PBEsol run on AlGa3NAs3 [Pmm2] finished: volume = 19.0 Å³ per atom
r²SCAN run on rutile HfO2 [P42/mnm] finished: volume = 12.4 Å³ per atom [measured: HfO2 (P21/c): volume = 11.53 Å³/atom (diffraction)]
PET-MAD-S 1.6 (machine-learned potential) run on Cs2SiH6 [P-3m1] (remark: doubtful: it relaxed to a cell whose proportions differ from the given one's by over 8%) finished: volume = 15.9 Å³ per atom
SevenNet-0 (machine-learned potential) run on Al2PtBa [R3m] finished: volume = 25.6 Å³ per atom
r²SCAN run on Sn3Ni2RhLa3 [P-62m] finished: volume = 22.5 Å³ per atom
r²SCAN run on ordered BeHg0.5Zn0.5Te1.25Se0.75 [Cm] finished: volume = 25.0 Å³ per atom
r²SCAN run on MgCa4 [I4/m] finished: volume = 38.7 Å³ per atom
rVV10 run on ZrSe2 [R-3m] finished: volume = 26.8 Å³ per atom